According to GGA-PBEsol, CsSnGaF6 (P1, triclinic) (uniaxial [001] strain of -3.6%, laterally clamped) has a strain energy per atom of 1.465 meV per atom and an axial stress under uniaxial loading (tensile positive) of -0.725 GPa. According to BEEF-vdW, MgLaAgIn (F-43m) has a density of states within about 0.2 eV of the Fermi energy of 0.495 states/eV per atom and a ⟨v_F⟩ of 5.779 10⁵ m/s. At the HSE level, Ba2GeTe4 (P21/m) shows a Ge–neighbour distance averaged over the 4 closest atoms of 2.574 Å. According to PET-OMat-S (machine-learned potential), InGa2Al2P5 (R3m) (remark: without LO-TO splitting) has a highest Γ-point phonon frequency of 444 cm^-1. At the GGA-PBEsol level, Cs4Cd2Se3S (Cm, monoclinic) shows a ⟨ε_∞⟩ of 4.447 and a directionally averaged long-wavelength refractive index of 2.109. According to GGA-PBEsol, InAl4P3As2 (I-4m2, tetragonal) has a m_e* of 0.38 mₑ. At the r²SCAN+D4 level, BaP2O6 (P-31m, trigonal) (remark: without LO-TO splitting) shows a highest Γ-point phonon frequency of 915 cm^-1. At the GGA-PBEsol level, antiperovskite Sr3SnO (Pm-3m, cubic) (uniaxial [001] strain of +1.6%, laterally clamped) (remark: without LO-TO splitting) shows a highest Γ-point phonon frequency of 247 cm^-1. According to PET-OMat-S (machine-learned potential), Ga7AlN8 (P3m1, trigonal) has a volume of 11.6 Å³ per atom. At the vdW-DF3-opt1 level, CaMgPCl (R-3m, rhombohedral) shows a volume of 23.1 Å³ per atom. At the GW (G0W0 from HSE06) level, AgAlSe2 (P3m1, trigonal) (uniaxial [1-100] strain of +1.5%) shows a theoretical min. direct gap of 2.321 eV. In experiments on unstrained AgAlSe2 (I-42d), the band gap is 2.55 eV. According to r²SCAN, Ga4AsPSb2 (I-4, tetragonal) (uniaxial [100] strain of +1.5%) has a theoretical bandgap of 0.83 eV. According to GGA-PBEsol, Sn3Si6C (Imm2, orthorhombic) has a wavenumber of the lowest-lying optical phonon at the Brillouin zone centre (negative if imaginary) of 52.91 cm^-1. According to HISS, Hg4S3Te (Pmn2_1, orthorhombic) has a m_e* of 0.06 mₑ. According to HISS, TiCu (Cmmm) has a density of states within about 0.4 eV of the Fermi energy of 0.679 states/eV per atom. According to GW (G0W0 from PBE), Na2MgHgF6 (R3, rhombohedral) (uniaxial [1-100] strain of +1%) has a theoretical min. direct gap of 6.088 eV.